Relaxed structures from a DFT study of Ba on Si's site in Si2ON2 (Cmc21)

They can include metastable forms and reference structures, such as a clean host or a free molecule. Learned potentials proposed many of the starting structures, and made any amorphous part.

A periodic cell (BaN32O16Si31, charge -2), relaxed in r2SCAN with forces of up to 0.22 eV/Å left:
80
Lattice="8.8846 -5.5009 0 -8.8846 -5.5009 0 0 -5.5009 -9.712" pbc="T T T"
Si -2.978 -12.975 -9.685
O 4.556 -12.375 -9.71
Si -1.579 -10.267 -9.684
Si -2.87 -7.564 -9.711
O -4.486 -12.467 -9.538
Si 7.055 -10.35 -9.458
O -0.006 -9.9 -9.477
N 2.787 -14.294 -8.99
N 1.975 -11.672 -9.025
N 2.567 -8.944 -9.016
N 1.776 -6.262 -9.03
N -1.904 -11.813 -8.946
N -2.572 -9.077 -8.933
N 6.049 -9.024 -8.942
N -2.049 -6.407 -8.848
O -0.518 -15.541 -8.605
Si -5.942 -9.054 -7.381
Si 1.534 -6.241 -7.425
Si -1.518 -11.915 -7.267
Si 1.647 -11.821 -7.324
Si 2.818 -9.007 -7.316
Si -2.852 -9.156 -7.223
Si 5.919 -9.129 -7.217
Si -1.524 -6.363 -7.235
O 0.067 -12.222 -7.11
O -4.404 -9.445 -6.896
O 4.357 -9.355 -6.89
O 0.017 -6.63 -6.863
N 2.591 -13.029 -6.564
N -6.926 -10.253 -6.604
N 1.898 -10.281 -6.587
N 2.495 -7.488 -6.594
N -2.427 -13.145 -6.494
N -1.9 -10.412 -6.5
N 6.765 -10.423 -6.457
N -2.401 -7.678 -6.467
Si 2.911 -7.377 -4.955
Si 1.592 -4.646 -4.95
Si 1.637 -10.161 -4.875
Si -5.979 -7.426 -4.896
Si -1.583 -4.727 -4.856
Si -1.51 -10.228 -4.824
Si -2.824 -7.503 -4.825
Si 6.058 -7.448 -4.825
O 4.496 -7.053 -4.66
O -0.006 -4.382 -4.677
O 0.048 -9.853 -4.61
O -4.391 -7.174 -4.586
N 1.979 -11.698 -4.183
N 2.596 -8.886 -4.214
N 1.995 -6.139 -4.167
N 6.42 -8.968 -4.08
N -6.382 -8.925 -4.139
N -1.928 -6.236 -4.067
N -1.905 -11.718 -4.038
N -2.425 -9 -4.03
Si 2.904 -9.069 -2.51
Si 1.664 -6.261 -2.504
Si -7.253 -6.238 -2.458
Si 2.885 -3.517 -2.462
Si -2.836 -9.167 -2.367
Si -1.553 -6.378 -2.416
Si 7.39 -6.392 -2.359
Si -2.83 -3.633 -2.419
O 0.068 -12.206 -2.231
O -4.425 -9.424 -2.2
O 4.481 -9.383 -2.206
O 0.061 -6.629 -2.231
N 1.858 -10.197 -1.956
N 2.588 -7.494 -1.756
N -6.323 -7.514 -1.735
N 1.937 -4.758 -1.718
N -2.403 -7.66 -1.613
N 6.515 -7.681 -1.636
N -1.957 -4.905 -1.644
N -1.921 -10.4 -1.525
Ba 0.443 -8.672 -0.488
Si 3.033 -7.368 -0.043
Si 1.603 -4.643 -0.029
Si 2.784 -1.819 -0.016

A periodic cell (BaN32O16Si31, charge +1, net moment 1 μB), relaxed in HSE06 with forces of up to 0.13 eV/Å left:
80
Lattice="8.8846 -5.5009 0 -8.8846 -5.5009 0 0 -5.5009 -9.712" pbc="T T T"
Si -2.896 -13.024 -9.7
O 4.562 -12.483 -9.682
Si 7.25 -10.439 -9.606
O -4.428 -12.62 -9.475
O -0.029 -9.939 -9.49
O -0.115 -15.845 -9.159
N -1.908 -11.808 -8.958
N 2.015 -11.637 -8.977
N 6.377 -9.038 -8.956
N 2.468 -8.892 -8.982
N 2.588 -14.186 -8.878
N -6.731 -11.566 -8.923
N -2.569 -9.08 -8.947
N -2.054 -6.386 -8.854
Si -1.541 -11.906 -7.268
Si 1.639 -11.778 -7.281
Si 6.01 -9.154 -7.27
Si 2.857 -9.005 -7.304
Si 1.545 -6.227 -7.319
O 0.064 -12.211 -7.167
Si -2.86 -9.173 -7.249
Si -5.97 -9.055 -7.246
Si -1.56 -6.429 -7.24
O -4.432 -9.48 -6.981
O 4.419 -9.376 -7.05
O 0.025 -6.704 -7.026
N 1.925 -10.254 -6.551
N 2.522 -7.478 -6.575
N -2.426 -13.162 -6.514
N 2.558 -13.015 -6.529
N -1.92 -10.413 -6.512
N 6.894 -10.418 -6.513
N -6.981 -10.236 -6.534
N -2.448 -7.694 -6.476
Si 1.583 -10.128 -4.87
Si 6.039 -7.48 -4.852
Si -5.99 -7.385 -4.85
Si 2.903 -7.355 -4.912
Si -1.593 -4.734 -4.859
Si 1.552 -4.612 -4.869
Si -1.552 -10.24 -4.834
Si -2.859 -7.516 -4.829
O 0.007 -9.857 -4.599
O -4.415 -7.144 -4.58
O 4.479 -7.096 -4.64
O -0.03 -4.376 -4.603
N -1.911 -11.755 -4.09
N 1.971 -11.637 -4.132
N -2.487 -9.02 -4.058
N 6.352 -9.007 -4.102
N -6.418 -8.876 -4.097
N 2.5 -8.858 -4.142
N -1.949 -6.25 -4.105
N 2.004 -6.109 -4.138
Si 2.894 -9.006 -2.479
Si -1.588 -6.374 -2.458
Si -7.316 -6.29 -2.456
Si 1.62 -6.236 -2.495
Si -2.851 -9.182 -2.389
Si 7.35 -6.415 -2.421
Si -2.869 -3.648 -2.432
Si 2.88 -3.515 -2.439
O 0.033 -6.603 -2.276
O 0.035 -12.214 -2.227
O -4.445 -9.373 -2.157
O 4.426 -9.374 -2.139
N 1.8 -10.18 -1.871
N 6.5 -7.698 -1.664
N -6.358 -7.492 -1.687
N 2.503 -7.492 -1.696
N -2.004 -4.92 -1.663
N 1.938 -4.752 -1.691
N -1.957 -10.44 -1.612
N -2.39 -7.673 -1.637
Ba 0.186 -8.188 -0.188
Si 3.031 -7.283 -0.062
Si -1.606 -4.773 0
Si 1.564 -4.626 -0.021
Si -2.826 -2.071 -0.016
Si 2.88 -1.893 -0.022
